HSE06@PBE gives InAl3O6 [R3] (+1.2% biaxial strain in the (0001) plane) a theoretical energy band gap of 5.2 eV.
DFT (LDA) gives MgZn3O4 [#156] (uniaxial strain ε = +0.8% along [1-100]) a mean atomic volume of 11 Å³ per atom.
RPBE+SOC predicts that an ultrathin sheet of Pt3Se4Te2 has a density of states within about 0.2 eV of the Fermi energy of 0.287 states/eV per atom.
PBE+U gives MnBiVO5 [P-1] a mean atomic volume of 15 Å³ per atom.
DFT-PBE predicts that ZnHfSi2O7 [C2] has a formation energy from the elements of -2.7 eV per atom.
SCAN predicts that InGaAl2PAs3 [Amm2] has a theoretical energy band gap of 0.8 eV.
PBEsol+D3(BJ) predicts that BaSrAu10 [#191] (uniaxial strain ε = +1.6% along [0001]) has a density of states within about 0.4 eV of the Fermi energy of 0.350 states/eV per atom.
In experiments on SnSSe (alloy, P-3m1), the band gap is 1.59 eV (nanostructure, diffuse reflectance). PBE0 predicts that SnSSe [#8] (ordered, space group Cm, 50% unlike pairs) has a theoretical energy band gap of 2.1 eV.
Experimentally, SiC (F-43m) at ambient pressure has a static permittivity of 9.72. DFT-PBEsol gives 3C-SiC (pressure: 12 GPa) a static k value of 10.
DFT-PBE predicts that Sc5Y2N7 [#166] has a theoretical density of 4.777 g/cm^3, a mean NN distance of 2.310 Å, a lattice constant a of 3.276 Å, a c-axis length of 56.16 Å and an average nearest-neighbor distance at the 6-coordinate Y site of 2.385 Å.
HSE06@PBE predicts that WSi3O8 [#5] (uniaxial strain ε = -1% along [001]) has a theoretical energy band gap of 2.7 eV.
DFT-PBEsol predicts that Sr2ZrRuO6 [#87] (uniaxial strain ε = +2.4% along [001]) has a lattice constant a of 5.593 Å, a c-axis length of 8.266 Å, a theoretical density of 5.952 g/cm^3, a mean NN distance of 2.117 Å, a minimum distance from Zr to its nearest neighbors of 2.056 Å and a maximum first-shell bond length around zirconium of 2.114 Å.
DFT-PBE gives a sheet of ZrSn2S6 (-1% biaxial strain in its plane) a mean NN distance of 2.573 Å, a geometric thickness (center to center of the outermost atoms) of 3.013 Å, a minimum distance from Zr to its nearest neighbors of 2.569 Å and a maximum first-shell bond length around zirconium of 2.619 Å.
DFT-PBE gives TaWCr3Fe [#164] a mean atomic volume of 13 Å³ per atom.
GW (G₀W₀@LDA) predicts that KCuTiN2 [#115] (under biaxial strain of +1% in the (001) plane) has a theoretical direct band gap of 2.076 eV.
DFT-PBEsol predicts that K2TaVO6 [#225] has a mean atomic volume of 12 Å³ per atom.